Computed values

| crystal | space group | case | theory | volume [Å³/atom] | measured |
|---|---|---|---|---|---|
| CuNiCr4S8 | No. 216 | - | r2SCAN | 16.9 | - |
| Ti2ZnB2 | No. 187 | - | PBE | 12.1 | - |
| lithium zinc orthogermanate (Li2ZnGeO4) | No. 121 | ISPIN = 1 | r2SCAN+U | 10.6 | - |
| Li2BeSi | F-43m | - | r2SCAN | 11.8 | - |
| LaZnGeH | No. 129 | - | PBE | 17.4 | - |
| Sc3Ni3BeSi2 | P-62m | - | r2SCAN | 14.3 | - |
| NaAu(CO3)2 | Cmme | - | r2SCAN | 18.1 | - |
| CaNi4Sn | No. 65 | - | r2SCAN+rVV10 | 14.9 | - |
| arsenic(V) fluoride (AsF5) | No. 79 | - | r2SCAN+rVV10 | 12.8 | AsF5 (P63/mmc): volume 15.42 Å³/atom (diffraction) |
| BaNi2S3 | No. 63 | - | r2SCAN | 20.4 | - |
| Ca2ZnBi2 | No. 51 | - | r2SCAN | 29.8 | - |
| VOs2 | No. 62 | - | r2SCAN | 13.9 | - |
| Zn2P2Se6 | R-3 | - | r2SCAN+D4 | 22.9 | - |
| cubic zirconium(IV) oxide | No. 225 | - | HSE06 | 10.9 | volume 11.34 Å³/atom (diffraction) |
| TlSnF3 | P1 | - | r2SCAN+rVV10 | 18.8 | - |
| ScHf4N5 | No. 87 | - | r2SCAN | 11.5 | - |
| CaPb2WO6 | No. 146 | - | r2SCAN | 14.4 | - |
| SrTi(PO4)2 | No. 12 | - | r2SCAN | 12.9 | SrTi(PO4)2 (C2/c): volume 12.90 Å³/atom (293 K, diffraction) |
| Ca2VO4 | No. 64 | - | r2SCAN+U+rVV10 | 11.8 | - |
| Ti6Ni8Be15 | No. 225 | - | r2SCAN | 10.2 | - |
| NbB3C3 | Pm-3n | - | PBE | 7.6 | - |
| Mg2Ni5In3 | No. 166 | - | PBEsol | 14.3 | - |
| K2LiYH5 | No. 129 | - | PBE | 15.2 | - |
| Ba3SrCo4O12 | No. 25 | - | r2SCAN+U | 12.9 | - |
| FeMo2O7 | No. 15 | - | r2SCAN+U | 19.1 | - |
| RbMn3O6 | No. 12 | - | r2SCAN+U | 14.9 | - |
| CsBaI3 | R-3 | - | PBE | 61.4 | - |
| Rb2PdVBr6 | No. 123 | - | r2SCAN | 29.3 | - |
| ScIr2Al | No. 225 | - | r2SCAN | 14.9 | - |
| Rb2NaMoF6 | No. 225 | - | PBE | 16.9 | volume 16.08 Å³/atom (diffraction) |
| AgTiVSe4 | P2/m | - | r2SCAN+rVV10 | 21.2 | - |
| CeRh3 | Pm-3m | - | r2SCAN | 16.4 | volume 16.28 Å³/atom (diffraction) |